First-principles data

Calculations on Ag2InGaBr4I4 (P1) with r²SCAN+D3(BJ)-ATM (remark: doubtful: it includes the strain energy of another functional's geometry) yield an enthalpy of formation of -0.9 eV/atom.
With r²SCAN+D3(BJ), we obtain for BaGe2O5 (barium digermanate) (P-1, triclinic) a direction-averaged optical dielectric constant of 3.876 and a direction-averaged n(0) of 1.969.
With DFT-PBEsol, we obtain for KMgCuS2 (P2/c, monoclinic) a calculated electronic band gap of 2.3 eV.
With DFT-PBEsol, we obtain for SrGeNb2O8 (C2/m, monoclinic) a V/N of 15 Å^3/atom.
With r²SCAN+D4, we obtain for ZnCdGa4O8 (C2/m, monoclinic) a V/N of 11 Å^3/atom.
With DFT-PBEsol, we obtain for InAu2AsS4 (P1, triclinic) (at 4 GPa) a unit-cell edge length a of 6.282 Å, a lattice parameter c of 6.104 Å, a density ρ of 7.441 g/cm³, a nearest-neighbor distance averaged over all atoms of 2.333 Å, a shortest As–X distance (X in the first shell) of 2.279 Å and a maximum first-shell bond length around arsenic of 2.318 Å.
With r²SCAN+D3(BJ), we obtain for CsMgSbBr6 (P312, trigonal) (at 1.5 GPa) a V/N of 35 Å^3/atom.
Calculations on K3Rh3TeSe5 (Cm, monoclinic) with DFT-PBEsol yield an enthalpy of formation of -0.7 eV/atom.
With vdW-DF2, we obtain for Zr2PtH2 (I4/mmm, tetragonal) a V/N of 14 Å^3/atom.
With WC, we obtain for Al5P2As3 (I-4m2, tetragonal) a hole effective mass mh* harmonically averaged over directions of 0.294 m_e.
Calculations on Cu2In2SO3 (Cm, monoclinic) with SevenNet-0 (machine-learned potential) yield an enthalpy of formation of -0.9 eV/atom.
Calculations on Sr6As3I2Cl (C2/m, monoclinic) with DFT-PBEsol yield a direction-averaged optical dielectric constant of 6.120 and a direction-averaged n(0) of 2.474.
With DFT-r2SCAN, we obtain for TiAgF6 (P-1, triclinic) ((001) plane strained biaxially by +0.5%) a lowest ω_opt(Γ) (< 0 if imaginary) of 89.84 cm⁻¹.
As measured, ZnAs2 (P21/c) has a formation enthalpy of -7.6 kcal/mol (298 K). With SevenNet-0 (machine-learned potential), we obtain for ZnAs2 (I4122) an enthalpy of formation of -0.1 eV/atom.
Experimentally, Sr2VO4 (I4/mmm) has a volume of 13.22 Å³/atom (diffraction). Calculations on α-Sr2VO4 with DFT-r2SCAN yield a V/N of 13 Å^3/atom.
In the lab, unstrained Ga2O3 (α, corundum, R-3c) shows a band gap of 5.1 eV. With DFT-HSE06, we obtain for alpha-gallium(III) oxide ((10-10) plane strained biaxially by +2%) a calculated electronic band gap of 4.2 eV.